First-principles data

Within AFQMC, rubidium hydrogen selenide (P-1, No. 2) is found to have an E_coh per atom of 2.768 eV atom⁻¹.
Within SevenNet-l3i5 (machine-learned potential), CdAl₄Sb₄Se (R3m, No. 160) is found to have a second-order elastic constant C44 of 14.30 GPa, an isotropic Poisson ratio (VRH) of 0.337, a polycrystalline P-wave velocity of 3.900 km s⁻¹, a polycrystalline transverse sound velocity of 1.932 km s⁻¹ and a θD^el of 207.3 K.
Within PET-MAD-S 1.6 (machine-learned potential), Cd₂Hg₃Zn₃Se₈ (P3m1, No. 156) is found to have a K0 of 51 GPa.
Within HSE06, bismuth oxytelluride (I4/mmm, No. 139) is found to have a theoretical bandgap of 0.28 eV.
YZrAs₂ (R-3m, No. 166) (on the lattice of YZrP2) was studied in r²SCAN, where its average nearest-neighbor distance ⟨dNN⟩ equals 2.712 Å and its average distance from the As site to its 6 nearest neighbors equals 2.735 Å.
HfTiGe₂Si₂ (C2, No. 5) was studied in PET-OMAD-S (machine-learned potential), where its VRH shear modulus G equals 87.34 GPa, its polycrystalline Young's modulus (Hill) equals 212.7 GPa, its isotropic Poisson ratio (VRH) equals 0.217, its polycrystalline P-wave velocity equals 5.656 km s⁻¹, its polycrystalline transverse sound velocity equals 3.399 km s⁻¹ and its θD^el equals 447.4 K.
Within r²SCAN, Ru6ZnSi (P4/mmm) is found to have a theoretical bandgap of 0.00 eV.
CrAg₅ (Cmmm, No. 65) was studied in r²SCAN, where its magnetization M equals 0.75 μ_B/atom.
Within LDA, In₃AlAsSb₃ (Pm, No. 6) is found to have a volume of 30.8 A^3/atom.
Ta₅Mo₃ (Im-3m, No. 229) was studied in EAM (force field) (remark: without LO-TO splitting), where its highest Γ-point phonon frequency equals 230 1/cm.
BaZn2PtAu (I4mm) was studied in HSE06, where its density of electronic states g(E) within roughly 0.2 eV on either side of the Fermi level equals 0.369 states/eV per atom.
delafossite PdCoO₂ (R-3m, No. 166) (+0.8% biaxial strain in the (10-10) plane) was studied in r²SCAN (remark: without LO-TO splitting), where its highest Γ-point phonon frequency equals 698 1/cm. When unstrained PdCoO2 (delafossite, R-3m) is measured, the highest zone-centre phonon is 730 cm⁻¹ (single crystal).
Be4Se3O (P-43m) was studied in SOGGA11-X, where its theoretical min. direct gap equals 4.506 eV.
ZrTiCSe (R3m, No. 160) was studied in PET-OMat-S (machine-learned potential), where its VRH shear modulus G equals 110.7 GPa, its polycrystalline Young's modulus (Hill) equals 267.8 GPa, its second-order elastic constant C11 equals 279.6 GPa, its second-order elastic constant C12 equals 78.80 GPa, its second-order elastic constant C13 equals 88.36 GPa and its second-order elastic constant C33 equals 319.6 GPa.
Within HISS+SOC, Hf₂CuNi₃Al₂ (P-4m2, No. 115) is found to have a volume of 14.0 A^3/atom.
Within rVV10, Ti2SSe2Te (P3m1) is found to have a density of electronic states g(E) within roughly 0.2 eV on either side of the Fermi level of 0.405 states/eV per atom, a VRH shear modulus G of 20.88 GPa, a polycrystalline Young's modulus (Hill) of 52.61 GPa, a second-order elastic constant C11 of 99.57 GPa, a second-order elastic constant C12 of 26.96 GPa and a second-order elastic constant C13 of 15.39 GPa.